Computed values

r2SCAN predicts that triclinic Al3ZnAsTe4 (P1, triclinic) has a formation energy of -0.57 eV per atom. r2SCAN predicts that orthorhombic PbSn4Si3 (Amm2, orthorhombic) has a formation energy of 0.21 eV per atom. SevenNet-0+D3(BJ) (machine-learned potential) predicts that monoclinic AlGaO3 (P2/m, monoclinic) has a formation energy of -2.39 eV per atom. PBEsol gives Li2MnZrSe4 (P2/m) (spins ferromagnetic) a formation energy of -1.06 eV per atom. PBEsol gives rhombohedral MoSiC2 (R3m, rhombohedral) a formation energy of 0.19 eV per atom. PBEsol predicts that cubic AlFeCo2 (Fm-3m, cubic) has a formation energy of -0.35 eV per atom. When AlFeCo2 (alloy, Pm-3m) is measured, the formation enthalpy is -90 kJ/mol (298 K, high-temperature direct synthesis calorimetry). LDA gives hexagonal RuN3O3I (P6_3mc, hexagonal) (remark: doubtful: it includes the strain energy of another functional's geometry) a formation energy of -0.33 eV per atom. r2SCAN predicts that trigonal Be4Cd2Se3Te3 (P3m1, trigonal) has a formation energy of -0.56 eV per atom. PET-OMat-S (machine-learned potential) gives monoclinic CrNa3H6 (C2/m, monoclinic) a formation energy of -0.16 eV per atom. r2SCAN predicts that PdSnSe3 (C2/m) (remark: doubtful: it includes the strain energy of another functional's geometry) has a formation energy of -0.39 eV per atom. PBEsol gives rhombohedral ordered Cd0.375Zn0.625Te (R3m, rhombohedral) a formation energy of -0.37 eV per atom. TPSS gives orthorhombic CrMo2Si6 (C222, orthorhombic) (remark: doubtful: it includes the strain energy of another functional's geometry) a formation energy of -0.48 eV per atom. r2SCAN gives hexagonal Hf6GeAs2 (P-62m, hexagonal) (ordered P-62m structure with 42% unlike-atom pairs) a formation energy of -0.79 eV per atom. MACE-MPA-0 (machine-learned potential) predicts that tetragonal TaYGe (P4/nmm, tetragonal) has a formation energy of -0.61 eV per atom. PET-OMAD-S (machine-learned potential) gives cubic SnHgSrBa (F-43m, cubic) a formation energy of -0.66 eV per atom. PBEsol predicts that tetragonal ordered Ta0.75Nb0.25Ru (I4/mmm, tetragonal) has a formation energy of -0.27 eV per atom.